CdSn5Se6 [C2/m] | HISS | calculated smallest direct gap: 0.499 eV
silicon monophosphide [R3m], sheet, 4 ML | DFT (r2SCAN) | calculated smallest direct gap: 2.105 eV [measured: bulk SiP (Cmc21): band gap = 1.71 eV]
ordered GaTe0.5S0.5 [C2/m] | rVV10 | calculated smallest direct gap: 0.219 eV
ReGaSi [P4/nmm] | HSEsol | calculated smallest direct gap: 1.376 eV
RbAu2PSe4 [I222], (010) face, d_slab = 16.0 Å | DFT (LDA) | calculated smallest direct gap: 1.554 eV
Cs2AuH5 [I4mm], (100) face, d_slab = 12.4 Å | hybrid DFT (HSE06) | calculated smallest direct gap: 2.415 eV
cesium tetrafluoroarsenite [C2], (100) face, d_slab = 11.4 Å | WC | calculated smallest direct gap: 4.636 eV
RhTaO4 [P2/c], (001) surface, 5.1 Å film | hybrid DFT (HSE06) | calculated smallest direct gap: 2.386 eV
BiF3 [P-3c1], (0001) surface, 3.6 Å film | hybrid DFT (HSE06) | calculated smallest direct gap: 5.087 eV
suredaite (PbSnS3), (010) face, d_slab = 3.9 Å | HISS | calculated smallest direct gap: 3.587 eV [measured: bulk PbSnS3 (orthorhombic, Pnma): band gap = 1.05 eV]
Pb4GeTe5 [I4], (110) face, d_slab = 14.2 Å | hybrid DFT (HSE06) | calculated smallest direct gap: 1.593 eV
CsCu2Cl2I [P21/m], (100) surface, 14.1 Å film | HSE12s | calculated smallest direct gap: 3.792 eV